Simulation summary

At the MS2 level, B2 YAs shows a V/N of 22 A^3/atom. Experimentally, YAs (Fm-3m) has a volume of 24.21 Å³/atom (diffraction).

According to PET-OMat-S (machine-learned potential), Pt3CuAl4 (#47) has a formation energy of -0.8 eV per atom.

At the mBJ level, Ag2ZnGeSe3Te (#8) shows a computed VBM–CBM gap of 0.5 eV.

At the DFT-HSE06 level, TlHCl2 (#11) shows a computed VBM–CBM gap of 4.4 eV.

According to HSEsol, Mn6C (#162) has a shear modulus (VRH average) of 192.7 GPa, a Young's modulus (Voigt–Reuss–Hill average) of 490.9 GPa, a single-crystal elastic constant C11 of 607.9 GPa, a single-crystal elastic constant C12 of 230.4 GPa, a single-crystal elastic constant C13 of 237.7 GPa and a single-crystal elastic constant C33 of 629.4 GPa.

At the PET-OMat-S (machine-learned potential) level, Pt2NiGa (#123) (remark: without LO-TO splitting) shows a highest-frequency Γ mode without LO–TO splitting of 222 cm-1.

According to EAM (force field), TiPt8 (I4/mmm) has a V/N of 15 A^3/atom. In the lab, it shows a volume of 14.96 Å³/atom (diffraction).

At the DFT (LDA) level, Ti2Co (#139) shows a net magnetic moment μ of 0.0 μ_B/atom.

According to r2SCAN+rVV10, 2H-WSe2 (P63/mmc) (+3.38% shear strain between [11-20] and [1-100]) has an average nearest-neighbor distance of 2.521 Å, a shortest Se–X distance (X in the first shell) of 2.521 Å and a maximum first-shell Se–neighbour separation r_max of 2.548 Å.

At the r2SCAN+D3(BJ) level, ZrS2 (#187) shows a computed VBM–CBM gap of 0.4 eV. When ZrS2 (1T octahedral layered, P-3m1) is measured, the band gap is 1.68 eV.

At the MS0 level, Na2CdSiSe4 (#121) shows a hole effective mass (harmonic mean over directions) of 1.196 mₑ.

At the HSEsol level, Pd4CoNiIn6 (#139) shows a net magnetic moment μ of 0.1 μ_B/atom.

According to r2SCAN+D3(BJ), Na3LaAs2 (#164) has a V/N of 23 A^3/atom.

According to PET-OMat-S+D3(BJ) (machine-learned potential), C6H2F4 (#14) (at 8 GPa) has a lowest zone-center optical phonon frequency (negative if imaginary) of 76.20 cm-1.

According to WC, Ba2PbTiO6 (#225) has a V/N of 14 A^3/atom.

At the HISS level, Fe6PtNi2 (#164) (remark: doubtful: it relaxed to a cell whose proportions differ from the given one's by over 8%) shows a density of states within about 0.2 eV of the Fermi energy of 0.350 states/eV per atom, a spin polarization near the Fermi level of -41.98 % and a largest local spin magnetic moment μ_spin of 3.385 μ_B.

At the SCAN+rVV10 level, Ca2Cu2Cr2TeS5 (#6) shows a computed VBM–CBM gap of 0.7 eV.

At the PET-OMAD-S (machine-learned potential) level, ZnHg4S5 (#156) (remark: without LO-TO splitting) shows a highest-frequency Γ mode without LO–TO splitting of 321 cm-1.

At the OFR2 level, AlBiTe (#36) (on the lattice of AlBiSe) shows a density of states within about 0.2 eV of the Fermi energy of 0.217 states/eV per atom.

According to DFT (LDA), C14H10In2Cl4O4 (P-1) has a computed lowest direct band-gap energy E_dir of 3.154 eV.

At the MEAM (force field) level, CoNi5 (#123) shows a V/N of 11 A^3/atom.

At the DFT-r2SCAN level, NaLiSn4Cl10 (#97) (remark: doubtful) shows a hole effective mass (harmonic mean over directions) of 1.150 mₑ.

According to BEEF-vdW, Hg4Zn3Se2Te5 (R3m) (+4.5% shear strain between [1-100] and [0001]) has a strain energy per atom of 2.656 meV/atom and a shear stress of 0.580 GPa.

At the DFT-PBEsol level, double perovskite Ba2MnMoO6 shows a largest local spin magnetic moment μ_spin of 3.478 μ_B. Experimentally, it has an ordered moment of 4.04 μB (cubic rock-salt-ordered double perovskite, powder, for Mn, neutron diffraction).

At the DFT-r2SCAN level, Hf6PtSn (#147) shows a density of states within about 0.4 eV of the Fermi energy of 0.782 states/eV per atom and a relative energy E_rel (reference: Pm-3 ordering) of -32.37 meV/atom.

According to r2SCAN+D3(BJ), InGa3Se4 (#160) has a computed VBM–CBM gap of 1.0 eV.

According to HSEsol, MnPdSb4 (#10) (spins up-down-up-down) has a net magnetic moment μ of 0.0 μ_B/atom.

According to DFT-r2SCAN, NaLiZnS2 (#156) has a V/N of 18 A^3/atom.

At the PBEsol+SOC level, CrCu2Pd (#225) (remark: not the ground state) shows a net magnetic moment μ of 1.0 μ_B/atom.

According to DFT-PBEsol, CrNi (P4/mmm) (on the lattice of CrPt) has a computed VBM–CBM gap of 0.0 eV.

According to WC, Mg2Pt4B (#65) (at 9 GPa) has a density of states within about 0.2 eV of the Fermi energy of 0.288 states/eV per atom.

According to DFT-r2SCAN, ZrGeSiN4 (#74) (+1% biaxial strain in the (001) plane) has an electron effective mass m* of 0.40 mₑ.